[PBEsol] Ag2Au2CsP2Rb in #5 (remark: doubtful): mean electron effective mass = 0.17 electron masses
[PBEsol] HfNb5Pd2 in #71: lowest optical phonon at the zone centre (negative if imaginary) = 65.11 cm⁻¹
[PBEsol] Cd3Hg3Se2S4 in Cm: bulk modulus = 57 GPa
[optB86b-vdW] Mn3Mo in #71, -2.4% isotropic strain within the (001) plane: density of states within about 0.2 eV of the Fermi level = 1.528 states/eV per atom, mean Fermi velocity = 2.293 10⁵ m/s, spin polarisation near the Fermi level = 47.62 %, largest spin moment on one atom = 1.405 μB
[r2SCAN+rVV10] Cl6FeIn in #2: volume = 22.5 Å³ per atom
[r2SCAN] NbPt2 in Cmcm: density = 16.51 g/cm³, mean distance to the nearest neighbour = 2.726 Å, lattice constant a = 8.428 Å, lattice constant b = 4.823 Å, lattice constant c = 4.781 Å, mean distance from the Nb site to its 10 nearest neighbours = 2.785 Å
[HSE06] Al4AsN3 in #166: volume = 10.7 Å³ per atom
[HSE06] GaMnRh2 in #225, -0.75% strain applied along the [001] axis (remark: without LO-TO splitting): highest zone-center phonon frequency = 249 cm⁻¹
[HSE06] Cu2S2SnTe in #44, under an applied pressure of 12 GPa: lattice constant a = 3.913 Å, lattice constant b = 11.32 Å, lattice constant c = 5.390 Å, density = 6.086 g/cm³, mean distance to the nearest neighbour = 2.292 Å, mean distance from the Sn site to its 2 nearest neighbours = 2.346 Å
[r2SCANh] NaO2Y in #141: calculated smallest direct gap = 5.861 eV
[revTPSS] Pd2PtTa in #123: volume = 15.2 Å³ per atom
[LDA] CNTiV in #160, under an applied pressure of 7.5 GPa: density of states within about 0.2 eV of the Fermi level = 0.382 states/eV per atom, mean Fermi velocity = 4.649 10⁵ m/s
[r2SCAN] Ge2LaMn2 in #69: volume = 20.1 Å³ per atom
[LDA] zinc-blende BeSe in F-43m, +3% biaxial strain in the (001) plane: calculated smallest direct gap = 3.965 eV [expt.: unstrained BeSe (zincblende, F-43m): smallest direct gap = 5.5 eV (direct gap at zone centre)]
[PET-MAD-S 1.6 (machine-learned potential)] Bi2Ru3Ti2 in #160: bulk modulus = 168 GPa
[r2SCAN] La6MnN2Zn in #139, ε_biax = +2.4% in the (110) plane, all other strains zero: density of states within about 0.2 eV of the Fermi level = 0.716 states/eV per atom, spin polarisation near the Fermi level = -29.91 %, largest spin moment on one atom = 4.685 μB
[PBEsol] AlAs3B2GaP in #6: hole mass (harmonic mean over directions) = 0.210 m_e, shear modulus (Hill average) = 65.75 GPa, Young's modulus (Hill average) = 160.5 GPa, highest zone-centre vibration of the computed cell = 676.2 cm⁻¹, energy of mixing from GaAlB2P4 and GaAlB2As4 in the Pm structure = -28.04 meV/atom, Poisson's ratio (Hill average) = 0.221
[PBEsol] MgO6V2 in #12, uniaxial strain ∥ [100]: -3.6%, transverse dimensions constant (remark: doubtful: a label or description may not fit the structure that was computed): energy relative to the unstrained cell = 2.809 meV/atom, uniaxial stress, positive in tension = -1.924 GPa
[MACE-MPA-0 (machine-learned potential)] RuScZnZr in #216: lowest optical phonon at the zone centre (negative if imaginary) = 93.67 cm⁻¹
[TPSSh] ordered Al0.5Ga1.5Te3 in #1 (remark: doubtful: it includes the strain energy of another functional's geometry): energy of mixing from Al2Te3 and Ga2Te3 in the Imm2 structure = 0.343 meV/atom
[PET-MAD-S 1.6 (machine-learned potential)] Ba6Cd2In3Na in #71: bulk modulus = 23 GPa
[rev-vdW-DF2] BCHf in #194: volume = 9.3 Å³ per atom
[MACE-MPA-0 (machine-learned potential)] Hf3CN2 in Immm (remark: without LO-TO splitting): highest zone-center phonon frequency = 558 cm⁻¹
[r2SCAN] HfTi3Ga2N2 in P3m1: density of states within about 0.2 eV of the Fermi level = 0.374 states/eV per atom
[PBEsol] ordered Zn0.25Cd0.75Te in #156: mean electron effective mass = 0.07 electron masses
[PBEsol] SrRh2B2N in I4/mmm: lowest optical phonon at the zone centre (negative if imaginary) = 127.4 cm⁻¹, resistivity from phonons at 300 K (in the basal plane) = 10.28 μΩ cm, resistivity from phonons at 300 K (along c) = 52.17 μΩ cm, electron-phonon coupling constant λ = 0.326, electrons' mean free path at 300 K = 12.73 nm
[HSEsol] ordered Mg0.75Cd0.25S in #215, -0.75% strain applied along the [001] axis: volume = 22.8 Å³ per atom
[HSE06+D3(BJ)] Ta2Se in P4/nmm, +3% biaxial strain in the (001) plane: calculated band gap = 0.00 eV [expt.: unstrained Ta2Se (P4/nmm): band gap = 0 eV (a metal, no gap)]
[rSCAN] VAu4 in I4/mmm, -1.5% biaxial strain in the (001) plane: density of states within about 0.2 eV of the Fermi level = 0.608 states/eV per atom
[PET-MAD-S 1.6 (machine-learned potential)] GeIn2Te in #122, ε_biax = +1.6% in the (001) plane, all other strains zero: lowest optical phonon at the zone centre (negative if imaginary) = 42.78 cm⁻¹
[PET-MAD-S 1.6 (machine-learned potential)] HfTi2Zn in P4/mmm (remark: doubtful: it relaxed to a cell whose proportions differ from the given one's by over 8%): bulk modulus = 99 GPa
[HSE06] Au2SrZr in #123, lattice fixed to that of SrZrPd2: calculated band gap = 0.00 eV